DFT results

| Formula | Space group | System | Theory | Remark | Result | measured |
|---|---|---|---|---|---|---|
| tetragonal ScAgZr2O6 | I-42m | using the ScAgTi2O6 cell parameters | PBEsol | - | calculated band gap 2.3 eV | - |
| delta-MoN | P6_3mc | -2% [1-100] uniaxial strain | PET-MAD-S 1.6 (machine-learned potential) | - | volume 10 Å³ per atom | unstrained MoN (P63mc): volume 10.01 Å³/atom (diffraction) |
| trigonal Mo2Ni9Ga3 | P-3m1 | - | PBE | - | formation energy 0.1 eV per atom | - |
| cubic TlCl | Fm-3m | +1.5% [001] uniaxial strain | GW (G0W0@PBE) | - | calculated smallest direct gap 3.983 eV | unstrained TlCl (Pm-3m): smallest direct gap 3.42 eV |
| cubic KEuHfWO6 | F-43m | at a pressure of 6 GPa | PBEsol | - | largest spin moment on one atom 6.720 μB | - |
| rock salt NaF | Fm-3m | - | optB88-vdW | - | bulk modulus 49 GPa | bulk modulus 45.7 GPa |
| tetragonal ordered MgS0.5Se0.5 | P-4m2 | - | revPBE+D3(BJ) | doubtful: the cell isn't fully relaxed | volume 24 Å³ per atom | - |
| CoCu3Al3 | R3m | +1.2% biaxial strain in the (0001) plane | PBEsol | - | net magnetic moment 0.1 μB per atom | - |
| SrTiO3 | P4mm | - | PBEsol | - | calculated band gap 1.8 eV | SrTiO3 (perovskite, Pm-3m): band gap 3.3 eV |
| trigonal ordered Ta1.5Nb1.5CN2 | P-3m1 | - | rSCAN | - | volume 11 Å³ per atom | - |
| L12 TaIr3 | Pm-3m | - | vdW-DF2 | - | density of states within about 0.2 eV of the Fermi level 0.414 states/eV per atom; mean Fermi velocity 5.766 10⁵ m/s | - |
| triclinic ordered Si1.5Sn0.25Ge0.25C | P1 | +0.5% biaxial strain parallel to (001) | r2SCAN | - | longest distance from Sn to its first shell of neighbours 2.530 Å; strain normal to the (001) plane -0.319 % | - |
| alpha-MoB2 | - | - | RPBE | - | density of states within about 0.2 eV of the Fermi level 0.489 states/eV per atom; mean Fermi velocity 6.491 10⁵ m/s | - |
| orthorhombic RhCu | Pmmn | - | PET-OMat-S (machine-learned potential) | - | volume 13 Å³ per atom | - |
| SiGe | Pmma | -1% biaxial strain in the (010) plane | Tersoff (force field) | without LO-TO splitting | highest zone-center phonon frequency 527 cm⁻¹ | Si0.5Ge0.5 (diamond-type random alloy, Fd-3m): highest zone-centre phonon 490 cm⁻¹ (film, 300 K, Raman scattering) |
| ZnWO4 | P2/c | +2% biaxial strain in the (100) plane, other dimensions held | PBE | - | mean distance to the nearest neighbour 1.902 Å; shortest distance from W to its first shell of neighbours 1.816 Å; longest distance from W to its first shell of neighbours 2.177 Å | - |